Calculated properties

crystal  symmetry  system  method  result  measured
RbLaCuO3  Imm2  under 2 GPa pressure  MACE-MPA-0 (machine-learned potential)  volume 15.6 A^3/atom  -
ordered Mg0.875Zn0.125O  P2/m  -3% (010) biaxial strain  DFT (PBE)  strain energy 20.96 meV per atom; average in-plane normal stress (+ tensile, − compressive) -11.83 GPa  -
matlockite-type LaOCl  -  -  DFT (PBEsol)  bulk elastic modulus 81 GPa  -
Sr2ZnN2  I4/mmm  -  DFT (PBE)  volume 19.4 A^3/atom  volume 19.24 Å³/atom (diffraction)